Computed values

Au2Sb [P4/nmm, #129] / r²SCAN (remark: doubtful: it includes the strain energy of another functional's geometry) / E_form 0.07 eV/atom
NbTaAl10 [R-3, #148] / GGA-PBEsol / D(E) averaged from about 0.4 eV below to about 0.4 eV above E_F 0.304 states/eV per atom
Ca2FeMoSb4 [P-4m2, #115], under an applied pressure of 6 GPa / revPBE / net magnetization 0.32 μB/atom
SnGeSe2 [P4/mmm] / DFT-LDA / volume per atom 23.3 A^3/atom
Ru2P [Fm-3m, #225] / GGA-PBEsol / E_form -0.34 eV/atom
tetragonal Mn2Sb, +3% uniaxial deformation along [001] / PET-OMat-S (machine-learned potential) / strain energy 6.677 meV/atom / uniaxial tensile stress (negative in compression) 3.994 GPa
Au3CuSn4 [C2/m], +1% biaxial strain in the (001) plane / r²SCAN / a 13.29 Å / b 4.380 Å / lattice parameter c 7.400 Å / density 10.61 g/cm^3 / mean distance to the closest neighbouring atom 2.734 Å / distance from gold to the closest atom in its first coordination shell 2.626 Å
B1 SrO, -1% uniaxial deformation along [001] / HSE06@PBE / computed bandgap 4.96 eV; vs experiment: unstrained SrO (Fm-3m): band gap = 5.7 eV
Ba3HfZr2O9 [P4/mmm, #123], under an applied pressure of 3 GPa / GGA-PBEsol / volume per atom 14.3 A^3/atom
MgZn2O3 [Imm2, #44], -2% uniaxial deformation along [010] / GGA-PBE / CBM effective mass 0.23 m_e
SnZnTe2, 2D slab / LAK / computed lowest direct bandgap 1.507 eV
Li2NbBiO6 [R3, #146] / PW91 (remark: doubtful: it includes the strain energy of another functional's geometry) / E_form -1.82 eV/atom
MoCrC2 [P-3m1, #164], at the lattice parameters of MoVC2 / PBE+SOC / computed bandgap 0.00 eV
TaSbO5 [Cmcm, #63] / optB86b-vdW+U / harmonic mean of the directional hole effective masses 2.391 m_e
Mg3Zn5O8 [P3m1, #156], +1% isotropic strain within the (11-20) plane / rigid-ion Morse (force field) / strain energy 1.078 meV/atom / direction-averaged in-plane stress σ_ip (positive for tension) 1.504 GPa
theta-Al2O3 [C2/m, #12], strained +1.5% in shear between [010] and [100] / AM05 / harmonic mean of the directional hole effective masses 3.760 m_e / strain energy 0.767 meV/atom / shear stress τ 1.721 GPa